Calculated properties

- Cu2InAlO4 (C2/m, No. 12), -0.8% axial strain in the [010] direction: LDA cell parameter a 11.43 angstrom, b lattice parameter 2.998 angstrom, c-axis lattice parameter 5.390 angstrom, ρ_calc 6.050 g/cm^3, average nearest-neighbor distance ⟨dNN⟩ 1.868 angstrom, minimum first-shell distance around O 1.818 angstrom
- Ruddlesden-Popper Sr2SnO4 (I4/mmm), +1% biaxial strain in the (001) plane: r2SCAN cell parameter a 4.103 angstrom, c-axis lattice parameter 12.58 angstrom, ρ_calc 5.613 g/cm^3, average nearest-neighbor distance ⟨dNN⟩ 2.153 angstrom, minimum first-shell distance around O 2.052 angstrom, longest O–neighbour distance in the first coordination sphere 2.056 angstrom; vs measured: unstrained Sr2SnO4 (K2MgF4 type, I4/mmm): a = 4.037, c = 12.53 Å
- tantalum pentoxide (Ta2O5) (Pmmn, No. 59), -0.5% isotropic strain within the (010) plane: PBE cell parameter a 3.850 angstrom, b lattice parameter 13.18 angstrom, c-axis lattice parameter 3.886 angstrom, ρ_calc 7.441 g/cm^3, average nearest-neighbor distance ⟨dNN⟩ 1.933 angstrom, minimum first-shell distance around Ta 1.904 angstrom; vs measured: unstrained Ta2O5 (phase not stated): density 8.2 g/cm³ (printed as specific gravity)
- ZrFe6Ge6 (P6/mmm, No. 191), +1.2% isotropic strain within the (11-20) plane: r2SCAN cell parameter a 5.103 angstrom, c-axis lattice parameter 8.259 angstrom, ρ_calc 7.753 g/cm^3, average nearest-neighbor distance ⟨dNN⟩ 2.561 angstrom, minimum first-shell distance around Ge 2.526 angstrom, longest Ge–neighbour distance in the first coordination sphere 2.830 angstrom; vs measured: unstrained ZrFe6Ge6 (P6/mmm): a = 5.053, c = 8.028 Å (300 K, powder neutron diffraction)